Calculated properties

With HSE06, we obtain for Zn5SeS4 in I-4 a net spin moment of 0.0 μB/atom.

In the lab, SrIrO3 (Pnma) shows a band gap of 0 eV (a metal, no gap). With r2SCAN+DMFT at 600 K, paramagnetic, we obtain for perovskite SrIrO3 in Pnma (double counting: following, kelvin: 600) a charge gap of the paramagnetic DMFT solution of 0.0 eV.